We ran PBE+D3 on Ga2NAs (space group P3m1, no. 156) (-0.5% biaxial strain parallel to (10-10)) and found that its cell volume per atom is 17.0 A^3/atom.
We ran DFT (PBEsol) on Ti3HfN4 (space group C2/m, no. 12) and found that its a is 10.05 Å, its b-axis lattice constant is 3.039 Å, its unit-cell parameter c is 10.51 Å, its density is 7.946 g/cm³, its mean nearest-neighbour distance is 2.098 Å and its β (conventional cell) is 99.94 deg.
When InAlTe2 (space group R-3m) is calculated with DFT (PBE), the cell volume per atom is 29.2 A^3/atom.
We ran PBE+U on VHfO4 (space group Pmn21, no. 31) and found that its calculated electronic band gap is 1.75 eV.
When LuLaF6 (space group P2/m, no. 10) is calculated with DFT (PBE), the a is 4.485 Å, the density is 5.581 g/cm³ and the β (conventional cell) is 90.52 deg.
We ran DFT (PBEsol) on BiCuTe2 (space group R-3m, no. 166) and found that its cell volume per atom is 25.7 A^3/atom.
When defect chalcopyrite Ga2HgSe4 (-0.75% [001] uniaxial strain) is calculated with MS2, the calculated electronic band gap is 1.37 eV. As measured, unstrained Ga2HgSe4 (I-4) has a band gap of 1.95 eV (single crystal, photoelectric measurements).
We ran DFT (PBEsol) on TaScSr2O6 (space group Amm2, no. 38) (remark: doubtful) and found that its electron effective mass is 0.45 mₑ.
When InZn2Mn3 (space group P4/mmm, no. 123) is calculated with PET-OMat-S (machine-learned potential), the cell volume per atom is 14.9 A^3/atom.
We ran revPBE+D3 on BiSbSe2Te (space group R3m, no. 160) and found that its directionally averaged hole effective mass (harmonic mean) is 0.163 mₑ.
When α-MoSi2 (space group I4/mmm) (+0.8% uniaxial strain along [110]) is calculated with PET-OMAD-S (machine-learned potential), the strain energy is 0.990 meV atom⁻¹ and the uniaxial stress σ (positive in tension) is 3.004 GPa.
We ran GW (G₀W₀@PBE) on BC2P (space group Pmm2) and found that its calculated smallest valence-to-conduction band gap at the same k-point is 1.685 eV.
When WTiC2 (space group P4/mmm, no. 123) is calculated with DFT (PBE), the heat of formation is -0.48 eV per atom.
We ran DFT (PBE) on PtCs2Cl6 (space group Fm-3m, no. 225) (uniaxial ε_[001] = +1.5%, ε_⊥ = 0) and found that its static ε_r is 6.3.
When Al3Cu2Ag (space group P2/m, no. 10) is calculated with DFT (r2SCAN), the D(E) averaged from about 0.2 eV below to about 0.2 eV above E_F is 0.293 states/eV per atom.
When RuMnLaSi2 (space group I-4m2, no. 119) (+3% [100] uniaxial strain) is calculated with SevenNet-l3i5 (machine-learned potential), the cell volume per atom is 17.8 A^3/atom.
When a nanosheet of ZrNbS2Te2 (under an in-plane biaxial strain of +2.4%) is calculated with DFT (PBEsol), the D(E) averaged from about 0.2 eV below to about 0.2 eV above E_F is 0.624 states/eV per atom, the strain energy is 9.259 meV atom⁻¹ and the avg. in-plane σ_2D (tension > 0) is 1.649 N/m.
We ran DFT (PBE) on CrYO3 (space group R-3c, no. 167) (-1% biaxial strain parallel to (0001)) and found that its cell volume per atom is 11.0 A^3/atom.
When Cs2ClBr (space group P4mm, no. 99) is calculated with DFT (PBE), the electron effective mass is 0.34 mₑ.
We ran mBJ on PbTi2Ba3O9 (space group Amm2, no. 38) (external pressure of 8 GPa) and found that its electron effective mass is 0.45 mₑ.
We ran DFT (PBEsol) on LaIr2Si2 (space group P4/nmm) (+2% uniaxial strain along [001], other dimensions held) (remark: doubtful) and found that its D(E) averaged from about 0.2 eV below to about 0.2 eV above E_F is 0.620 states/eV per atom.
When NiSn2B2O6 (space group P21/c, no. 14) is calculated with PBE+U, the heat of formation is -2.03 eV per atom.
We ran Tersoff (force field) on wurtzite SiGe (space group P63mc, no. 186) (+2.4% biaxial strain parallel to (11-20)) (remark: without LO-TO splitting) and found that its maximum zone-center phonon frequency (no LO-TO splitting) is 437 cm^-1. Experimentally, Si0.5Ge0.5 (diamond-type random alloy, Fd-3m) has a highest zone-centre phonon of 490 cm⁻¹ (film, 300 K, Raman scattering).
We ran DFT (PBE) on AlGa2P3 (space group Imm2, no. 44) (shear strain of +4.5% between the [001] and [100] directions) and found that its strain energy is 8.283 meV atom⁻¹ and its shear stress τ is 2.822 GPa.
We ran rigid-ion Morse (force field) on GeTiO4 (space group P312, no. 149) (-1% biaxial strain parallel to (0001)) (remark: doubtful) and found that its cell volume per atom is 21.8 A^3/atom.
We ran DFT (LDA) on tetragonal TiBaO3 (space group P4mm, no. 99) (+0.5% biaxial strain parallel to (001)) and found that its calculated electronic band gap is 1.77 eV. In the lab, TiBaO3 (P4mm) shows a band gap of 3.3 eV (n-type).
When Zn2SSe (space group P3m1, no. 156) (+1% [0001] uniaxial strain) is calculated with MACE-MPA-0 (machine-learned potential), the cell volume per atom is 22.1 A^3/atom.
When CuZr (space group Cm) is calculated with EAM (force field) (remark: doubtful: it relaxed to a cell whose proportions differ from the given one's by over 8%), the cell volume per atom is 18.2 A^3/atom.
When Mo2Nb2SSe7 (space group P3m1, no. 156) (+0.8% [1-100] uniaxial strain) is calculated with PBE+D3(BJ), the cell volume per atom is 20.2 A^3/atom.
When B20 OsSi is calculated with PW91, the Poisson's ratio (Voigt–Reuss–Hill average) is 0.324.
We ran TPSS on NbTiSr2O6 (space group P4/mmm, no. 123) (shear strain of +4.5% between the [110] and [001] directions) and found that its D(E) averaged from about 0.2 eV below to about 0.2 eV above E_F is 0.194 states/eV per atom.
When cubic perovskite CdCsBr3 (space group Pm-3m, no. 221) is calculated with DFT (PBE), the calculated electronic band gap is 0.66 eV. Measurements on CdCsBr3 (P63/mmc) find an optical gap of 4.1 eV (experimental value quoted from earlier work).